{"compound": "beta-tritin tetranitride", "method": "PET-OMAD-S (machine-learned potential)", "ΔE relative to P31c [meV per atom]": -1.83}
{"compound": "ordered AlP₀.₅As₀.₅", "space_group": "P3m1, trigonal", "system": "+3.6% biaxial strain in (0001), no Poisson relaxation", "method": "PBE", "ε(0)": 11.7}
{"compound": "Co3S4", "space_group": "Fd-3m", "system": "+1.6% uniaxial strain along [001]", "method": "r2SCAN", "DOS within ~0.4 eV of E_F [states/eV per atom]": 0.644, "strain energy [meV per atom]": 1.415, "stress along the uniaxial loading direction (positive for tension) [GPa]": 2.127}
{"compound": "GaB₃P₄", "space_group": "P4̄3m, cubic", "method": "PBE+D3(BJ)", "Hill-averaged shear modulus G_H [GPa]": 110.4, "Hill-averaged Young's modulus [GPa]": 261.9, "c11 [GPa]": 258.1, "c12 [GPa]": 79.40, "c44 [GPa]": 127.3}
{"compound": "Sr2MgReO6", "space_group": "Fm-3m", "system": "+6.75% shear strain between [001] and [110]", "method": "r2SCAN", "DOS within ~0.2 eV of E_F [states/eV per atom]": 0.252, "spin polarisation in the vicinity of the Fermi level [%]": 99.21, "maximum local spin moment [μB]": 0.462}
{"compound": "C₃Si₅", "space_group": "C2/c, monoclinic", "method": "PBE", "electron band mass [mₑ]": 0.29}
{"compound": "antifluorite Mg2Sn", "space_group": "Fm-3m", "method": "AM05", "minimum optical phonon frequency ω_min at the Γ point (imaginary modes negative) [cm⁻¹]": 192.7}
{"compound": "SbScSeTe₂", "space_group": "R3m, rhombohedral", "method": "PBE+D3(BJ)", "V/N [Å³ per atom]": 27.7}
{"compound": "ordered Na₀.₂₅Li₀.₇₅H", "space_group": "Pmmm, orthorhombic", "system": "-0.75% biaxial strain parallel to (100)", "method": "LDA", "hole effective mass (harmonic mean over directions) [mₑ]": 0.608}
{"compound": "Ga₂AlAs₃", "space_group": "P3m1, trigonal", "system": "+1.6% biaxial strain parallel to (0001)", "method": "r2SCAN", "calculated direct gap E_g,dir [eV]": 0.923}
{"compound": "Cs2HgCl4", "space_group": "P21", "system": "+1.6% biaxial strain in the (010) plane", "method": "PBEsol+D3(BJ)", "remark": "doubtful: it relaxed to a cell whose proportions differ from the given one's by over 8%", "V/N [Å³ per atom]": 32.1, "measured": "unstrained Cs2HgCl4 (Pnma): volume 35.76 Å³/atom (295 K, diffraction)"}
{"compound": "ZnGePAs", "space_group": "R3m", "system": "+2% biaxial strain in the (0001) plane", "method": "PBE", "length of lattice vector a [Å]": 4.071, "c [Å]": 19.16, "crystal density [g/cc]": 4.418, "nearest-neighbor distance averaged over all atoms [Å]": 2.423, "minimum distance from As to its nearest neighbors [Å]": 2.419, "first-shell As bond distance (max.) [Å]": 2.430}
{"compound": "cadmium selenate (CdSeO₄)", "space_group": "Cmcm, orthorhombic", "method": "PBE", "calculated bandgap [eV]": 1.68}
{"compound": "BaCa2Sb2", "space_group": "P-3m1", "method": "HSE06@PBE", "calculated direct gap E_g,dir [eV]": 2.143}
{"compound": "ZnSbAsO", "space_group": "P4/nmm, tetragonal", "system": "under 6 GPa pressure", "method": "LAK", "DOS within ~0.2 eV of E_F [states/eV per atom]": 0.059}
{"compound": "Ni7AuIn4", "space_group": "P-6m2", "system": "at 4 GPa", "method": "MACE-MPA-0 (machine-learned potential)", "V/N [Å³ per atom]": 14.5}
{"compound": "TiNb₄VN₆", "space_group": "Pmm2, orthorhombic", "system": "under 4 GPa pressure", "method": "PET-OMAD-S (machine-learned potential)", "V/N [Å³ per atom]": 9.9}
{"compound": "BiSbSe3", "space_group": "Cc", "method": "PET-OMAD-S (machine-learned potential)", "remark": "doubtful: it relaxed to a cell whose proportions differ from the given one's by over 8%", "heat of formation [eV/atom]": -0.23}
{"compound": "MoSeTe", "space_group": "P-6m2", "system": "-3% biaxial strain in the (0001) plane, other dimensions held", "method": "rev-vdW-DF2", "minimum optical phonon frequency ω_min at the Γ point (imaginary modes negative) [cm⁻¹]": 30.00}
{"compound": "BiVSe₄", "space_group": "P6̄m2, hexagonal", "method": "PBE+D3(BJ)", "heat of formation [eV/atom]": -0.23}
{"compound": "lunar caustic (AgNO₃)", "space_group": "R3̄c, rhombohedral", "method": "r²SCAN+rVV10", "DOS within ~0.2 eV of E_F [states/eV per atom]": 1.043}
{"compound": "ordered W₀.₇₅Mo₀.₂₅S₂", "space_group": "P6̄m2, hexagonal", "system": "-4.5% biaxial strain in (0001), no Poisson relaxation", "method": "PBE+D3(BJ)", "nearest-neighbor distance averaged over all atoms [Å]": 2.378, "minimum distance from Mo to its nearest neighbors [Å]": 2.370, "first-shell Mo bond distance (max.) [Å]": 2.370}
{"compound": "CdHgSSe", "space_group": "R3m", "system": "+0.8% uniaxial strain along [0001]", "method": "Stillinger-Weber (force field)", "strain energy [meV per atom]": 0.429, "stress along the uniaxial loading direction (positive for tension) [GPa]": 0.654}
{"compound": "PbSi₄CGe₄", "space_group": "R3m, rhombohedral", "system": "under 4 GPa pressure", "method": "PBE+rVV10L", "DOS within ~0.2 eV of E_F [states/eV per atom]": 0.243}
{"compound": "chalcopyrite magnesium silicon nitride", "method": "PBE+D3(BJ)", "remark": "doubtful: it includes the strain energy of another functional's geometry", "ΔE relative to Pna21 [meV per atom]": 27.30}
{"compound": "CdHgBe2Te4", "space_group": "P3m1", "method": "PBE", "electron band mass [mₑ]": 0.10}
{"compound": "C15 CaPd₂", "space_group": "Fd3̄m, cubic", "method": "MACE-MPA-0 (machine-learned potential)", "remark": "without LO-TO splitting", "top zone-centre optical mode [cm⁻¹]": 220}
{"compound": "Sn3C2Ge", "space_group": "P3m1", "method": "SCAN", "remark": "doubtful: it includes the strain energy of another functional's geometry", "heat of formation [eV/atom]": 0.78}
{"compound": "CaPbRu2O6", "space_group": "I-42m", "system": "on the lattice of SrPbRu2O6", "method": "PBEsol", "total magnetic moment per atom [Bohr magnetons per atom]": 0.29}
{"compound": "Hf₂ZrSnO₈", "space_group": "Cmmm, orthorhombic", "system": "under 3 GPa pressure", "method": "HSE06@PBE", "calculated bandgap [eV]": 4.62}
{"compound": "Ta₃VS₁₀", "space_group": "Pmm2, orthorhombic", "method": "PBE", "DOS within ~0.4 eV of E_F [states/eV per atom]": 0.462}
{"compound": "TiNbCu₂", "space_group": "Pmm2, orthorhombic", "system": "under 8 GPa pressure", "method": "PBE", "DOS within ~0.2 eV of E_F [states/eV per atom]": 0.698, "mean Fermi velocity ⟨v_F⟩ [10⁵ m/s]": 3.937}